hexagonal TiSiO4 (P63mc); r2SCAN meta-GGA (remark: without LO-TO splitting); ω_max(Γ) 1149 cm-1
rhombohedral Sn4MgSe2Te3 (R3m); MACE-MPA-0 (machine-learned potential) (remark: without LO-TO splitting); ω_max(Γ) 189 cm-1
trigonal BaSbAsO6 (P312), at 8 GPa; r2SCAN meta-GGA (remark: without LO-TO splitting); ω_max(Γ) 739 cm-1
tetragonal MgSO4 (I-4); BLYP (remark: without LO-TO splitting); ω_max(Γ) 1023 cm-1 [measured: MgSO4 (Pnma): highest zone-centre phonon = 1256 cm⁻¹ (powder, Raman spectroscopy)]
monoclinic Cs2TlInCl4 (P2/m), in the Cs2TlInBr4 lattice; DFT (PBEsol) (remark: without LO-TO splitting); ω_max(Γ) 122 cm-1
tetragonal Hf3TiC2N2 (P4/mmm); PET-OMat-S (machine-learned potential) (remark: without LO-TO splitting); ω_max(Γ) 678 cm-1
hexagonal ZnTe (P6422), +6.75% [0001]/[1-100] shear strain; optB86b-vdW (remark: without LO-TO splitting); ω_max(Γ) 203 cm-1 [measured: unstrained ZnTe (zinc blende, F-43m): highest zone-centre phonon = 177 cm⁻¹ (single crystal, 300 K, off-resonance Raman)]
Cs2KAt3 (P-3m1), on the lattice of Rb2KAt3; DFT (PBEsol) (remark: without LO-TO splitting); ω_max(Γ) 116 cm-1
tetragonal Mg3Zn2Te5 (I-4m2); PET-OMat-S (machine-learned potential) (remark: without LO-TO splitting); ω_max(Γ) 286 cm-1
triclinic CaHgIn2F10 (P-1); SevenNet-0 (machine-learned potential) (remark: without LO-TO splitting); ω_max(Γ) 520 cm-1
orthorhombic LuAl2N3 (Imm2); SevenNet-0+D3(BJ) (machine-learned potential) (remark: without LO-TO splitting); ω_max(Γ) 701 cm-1
wurtzite SiC, +1.5% [1-100]/[11-20] shear strain; DFT (PBEsol) (remark: without LO-TO splitting); ω_max(Γ) 826 cm-1 [measured: unstrained SiC (3C (zinc blende), F-43m): highest zone-centre phonon = 797.5 cm⁻¹ (292 K, FTIR reflectance)]
rhombohedral CsLi2P (R-3m); DFT (PBEsol) (remark: without LO-TO splitting); ω_max(Γ) 457 cm-1
Nb7Au (P4/mmm); MACE-MPA-0 (machine-learned potential) (remark: without LO-TO splitting); ω_max(Γ) 210 cm-1
monoclinic InAl3N3As (Pm), at 8 GPa; r2SCAN meta-GGA (remark: without LO-TO splitting); ω_max(Γ) 764 cm-1
rhombohedral CdGa4Sb4Se (R3m); r2SCAN meta-GGA (remark: without LO-TO splitting); ω_max(Γ) 242 cm-1
cubic TiRuNiAl (F-43m); DFT (PBEsol) (remark: without LO-TO splitting); ω_max(Γ) 327 cm-1
monoclinic GaAlSSe2 (Cc), under biaxial strain of -3% in the (001) plane; r2SCAN meta-GGA (remark: without LO-TO splitting); ω_max(Γ) 494 cm-1
trigonal Sr2CaS3 (P-3m1); r2SCAN meta-GGA (remark: without LO-TO splitting); ω_max(Γ) 293 cm-1
tetragonal Sc2PdRh (P4/mmm); DFT (PBEsol) (remark: without LO-TO splitting); ω_max(Γ) 282 cm-1
orthorhombic Ti5Te (Cmmm); HSE06 hybrid DFT (remark: without LO-TO splitting); ω_max(Γ) 295 cm-1
triclinic OsSi4P4 (P1), uniaxially strained by -3% along [010]; DFT (PBEsol) (remark: without LO-TO splitting); ω_max(Γ) 533 cm-1
trigonal TiPtS2Se2 (P-3m1), at 3 GPa; BEEF-vdW (remark: without LO-TO splitting); ω_max(Γ) 329 cm-1
Nb2Co (I4/mcm); DFT (PBEsol) (remark: without LO-TO splitting); ω_max(Γ) 322 cm-1
HgCdSTe (R3m); r2SCAN meta-GGA (remark: without LO-TO splitting); ω_max(Γ) 255 cm-1
NbAu3 (P4/nmm); MACE-MPA-0 (machine-learned potential) (remark: without LO-TO splitting); ω_max(Γ) 140 cm-1
ScAlCl6 (C2), on the lattice of YAlCl6; optB88-vdW (remark: without LO-TO splitting); ω_max(Γ) 368 cm-1
rhombohedral Na2CaPbBr6 (R3); vdW-DF (remark: without LO-TO splitting); ω_max(Γ) 174 cm-1
orthorhombic SiSSe (Cmmm), at 2 GPa; rev-vdW-DF2 (remark: without LO-TO splitting); ω_max(Γ) 576 cm-1
tetragonal MgHfPd (P4/nmm); SevenNet-l3i5 (machine-learned potential) (remark: without LO-TO splitting); ω_max(Γ) 241 cm-1
monoclinic AgP2 (P21/c); DFT (PBEsol) (remark: without LO-TO splitting); ω_max(Γ) 468 cm-1
orthorhombic SrCd2O3 (Immm); DFT (PBEsol) (remark: without LO-TO splitting); ω_max(Γ) 553 cm-1